{"formula": "Bi6O6TeBr4", "sg": "Amm2", "xc": "HSE06 hybrid DFT", "cell volume per atom [Å3/atom]": 22.6}
{"formula": "CuCsO", "sg": "Cmcm", "experimental value": "volume 25.60 Å³/atom (diffraction)", "xc": "r2SCAN+U", "cell volume per atom [Å3/atom]": 25.9}
{"formula": "W7Ta4O31", "sg": "Cm", "xc": "r2SCAN meta-GGA", "cell volume per atom [Å3/atom]": 13.9}
{"formula": "AuPd8Ge2", "sg": "C2/m", "xc": "r2SCAN meta-GGA", "cell volume per atom [Å3/atom]": 15.3}
{"formula": "AuTa3O8", "sg": "Ibam", "xc": "r2SCAN meta-GGA", "cell volume per atom [Å3/atom]": 11.4}
{"formula": "Ti2PoO6", "sg": "Pnma", "xc": "r2SCANh", "cell volume per atom [Å3/atom]": 11.5}
{"formula": "Hg2Y", "sg": "P-62m", "experimental value": "Hg2Y (P6/mmm): volume 23.23 Å³/atom (diffraction)", "xc": "GGA-PBEsol", "cell volume per atom [Å3/atom]": 23.1}
{"formula": "SmPaO4", "sg": "P4/mmm", "xc": "HSE06 hybrid DFT", "cell volume per atom [Å3/atom]": 13.2}